tetragonal zircon BiVO4; DFT-HSE06; volume 14.3 Å³ per atom [experimental value: volume = 14.63 Å³/atom (diffraction)]